D024 TiPd3 (P63/mmc) by OFR2 → formation energy from the elements -0.67 eV/atom [experiment: formation enthalpy -260 kJ/mol, or -0.674 eV per atom]